Calculated properties

In experiments on PbI2 (CdI2 type, P-3m1), the formation enthalpy is -41.85 kcal/mol (298 K). DFT-LDA predicts that 6R-PbI2 in R-3m has an E_form of -0.95 eV per atom. MACE-MPA-0 (machine-learned potential) predicts that Ta2GeSi3 in C2 has a lowest q = 0 optical phonon frequency ν_opt (minus sign if imaginary) of 119.5 1/cm. DFT-LDA predicts that TeAsCl in P63mc (remark: without LO-TO splitting) has a maximum zone-center phonon frequency (no LO-TO splitting) of 263 1/cm. DFT (PBEsol) predicts that Ga3AlAsP3 in Pm, no. 6 has a lowest q = 0 optical phonon frequency ν_opt (minus sign if imaginary) of 66.00 1/cm. PBEsol+U gives CuScSe2 in I-42d, no. 122 a theoretical band gap of 1.46 eV. r2SCAN meta-GGA predicts that CaZn4Se4Te in Imm2 has a lattice constant a of 4.163 Å, a lattice parameter b of 4.167 Å, a c-axis lattice parameter of 30.07 Å, a mass per unit volume of 4.744 g/cc, an avg. NN distance rNN of 2.529 Å and a d_min(Ca–first shell) of 2.798 Å. DFT (PBEsol) gives NiRh2 in Immm, no. 71 (on the lattice of IrRh2) a total magnetic moment per atom of 0.16 Bohr magnetons per atom. rSCAN gives CuInSb in P4/nmm, no. 129 a mean atomic volume of 22.2 Å³/atom. HSE06 hybrid DFT gives Zn2GaPN4 in I-4, no. 82 (+3% biaxial strain in the (001) plane) a perpendicular strain ε⊥ along the (001) normal of -3.466 %. Experiment gives MnSb2O6 (P-31m) a volume of 12.16 Å³/atom (298 K, diffraction). DFT-LDA gives manganese antimonate in P-31m, no. 162 a mean atomic volume of 11.7 Å³/atom. PET-OMat-S (machine-learned potential) gives InAl3AsSb3 in Cm, no. 8 (remark: without LO-TO splitting) a maximum zone-center phonon frequency (no LO-TO splitting) of 332 1/cm. DFT-LDA predicts that Sr3AsFBr2 in P4/mmm, no. 123 (remark: doubtful: it includes the strain energy of another functional's geometry) has an E_form of -2.20 eV per atom. DFT (PBEsol) predicts that AuCuF6 in R-3, no. 148 has an incompressibility of 26 GPa. DFT (PBEsol) predicts that cadmium metatantalate in Imm2, no. 44 has a lowest q = 0 optical phonon frequency ν_opt (minus sign if imaginary) of 76.10 1/cm, a mean high-frequency relative permittivity of 5.751 and a direction-averaged n(0) of 2.398. PET-MAD-S 1.6 (machine-learned potential) gives Al3GaP2Bi2 in C2, no. 5 a mean atomic volume of 25.6 Å³/atom. HSE06 hybrid DFT gives Y10CuAu in I4/mmm a theoretical band gap of 0.00 eV.